DFT results

We ran rSCAN on a sheet of CdZnI4 and found that its ionization energy is 6.58 eV.
We ran DFT-LDA on hexagonal diamond silicon in #194 (remark: without LO-TO splitting) and found that its highest-frequency Γ mode without LO–TO splitting is 515 1/cm. When it is measured, the highest zone-centre phonon is 516 cm⁻¹ (4-layer polytype, powder, Raman at room temperature).